{"compound": "Y2HfAl9", "space_group": "P4/mmm", "method": "DFT (r2SCAN)", "formation energy [eV/atom]": -0.43}
{"compound": "Ti6InAl5", "space_group": "Immm", "method": "DFT (r2SCAN)", "formation energy [eV/atom]": -0.41}
{"compound": "Cs3Np2OCl10", "space_group": "C2/m", "method": "r²SCAN+U", "formation energy [eV/atom]": -2.28}
{"compound": "Ca2Pt2Cd", "space_group": "Immm", "method": "DFT (r2SCAN)", "formation energy [eV/atom]": -0.89}
{"compound": "CaB2C2", "space_group": "P4/mbm", "method": "DFT (r2SCAN)", "formation energy [eV/atom]": -0.41}
{"compound": "RaTiTeO6", "space_group": "P-31c", "method": "DFT (r2SCAN)", "formation energy [eV/atom]": -2.42}
{"compound": "Rh4CuAl5", "space_group": "P4/mmm", "method": "DFT (r2SCAN)", "formation energy [eV/atom]": -0.98}
{"compound": "Zr2VAu", "space_group": "P4/mmm", "method": "DFT (r2SCAN)", "formation energy [eV/atom]": -0.30}
{"compound": "Tm2H4Se", "space_group": "R-3m", "method": "DFT (r2SCAN)", "formation energy [eV/atom]": -1.12}
{"compound": "YNi4Al8", "space_group": "I4/mmm", "method": "DFT (r2SCAN)", "formation energy [eV/atom]": -0.62}
{"compound": "BaCa2Ag6", "space_group": "P6/mmm", "method": "DFT (r2SCAN)", "formation energy [eV/atom]": -0.23}
{"compound": "MgGaSi", "space_group": "Pnma", "method": "DFT (r2SCAN)", "formation energy [eV/atom]": 0.01}
{"compound": "K4NaCuAs2", "space_group": "P63/mmc", "method": "r²SCAN+rVV10", "formation energy [eV/atom]": -0.42}
{"compound": "Hf2BBi", "space_group": "R-3m", "method": "DFT (r2SCAN)", "formation energy [eV/atom]": -0.52}
{"compound": "RbCeGaS4", "space_group": "P21/m", "method": "r²SCAN+rVV10", "formation energy [eV/atom]": -1.54}
{"compound": "PaGeO4Br", "space_group": "C2/m", "method": "DFT (r2SCAN)", "formation energy [eV/atom]": -2.58}
{"compound": "CaNi3As2", "space_group": "C2/m", "method": "DFT (r2SCAN)", "formation energy [eV/atom]": -0.59}
{"compound": "Sc2MgZn2", "space_group": "P4/mbm", "method": "DFT (r2SCAN)", "formation energy [eV/atom]": -0.31}
{"compound": "La3Pt2Zn2Si4", "space_group": "Immm", "method": "DFT (r2SCAN)", "formation energy [eV/atom]": -0.96}
{"compound": "CsRaNbS4", "space_group": "P21/m", "method": "r²SCAN+rVV10", "formation energy [eV/atom]": -1.68}
{"compound": "melanothallite (Cu2OCl2)", "method": "r²SCAN+U", "formation energy [eV/atom]": -0.78, "observed": "formation enthalpy -0.7973 eV/atom (298 K)"}
{"compound": "Cs2CeGe2O6", "space_group": "R-3m", "method": "r²SCAN+U", "formation energy [eV/atom]": -2.37}
{"compound": "C4H8N2O5", "space_group": "P21/c", "method": "r²SCAN+rVV10", "formation energy [eV/atom]": -0.75}
{"compound": "ZrCuSiAs-type LaMnAsO", "space_group": "P4/nmm", "method": "DFT (r2SCAN)", "formation energy [eV/atom]": -2.20}
{"compound": "NaTbF4", "space_group": "I41/amd", "method": "DFT (r2SCAN)", "formation energy [eV/atom]": -4.01}
{"compound": "FrNbS3", "space_group": "Pnma", "method": "r²SCAN+rVV10", "formation energy [eV/atom]": -1.31}
{"compound": "FrSc(CO3)2", "space_group": "C2/c", "method": "DFT (r2SCAN)", "formation energy [eV/atom]": -2.22}
{"compound": "LiMn(AsO4)(CO3)", "space_group": "P21", "method": "r²SCAN+U", "formation energy [eV/atom]": -1.67}
{"compound": "Ca2CuZn3Al4", "space_group": "P-4m2", "method": "DFT (r2SCAN)", "formation energy [eV/atom]": -0.28}
{"compound": "LaMgB12", "space_group": "P4/mmm", "method": "DFT (r2SCAN)", "formation energy [eV/atom]": -0.32}
{"compound": "Ba5In2Ga", "space_group": "Pbam", "method": "DFT (r2SCAN)", "formation energy [eV/atom]": -0.38}
{"compound": "TmAgTe2", "space_group": "P-3m1", "method": "r²SCAN+rVV10", "formation energy [eV/atom]": -1.05}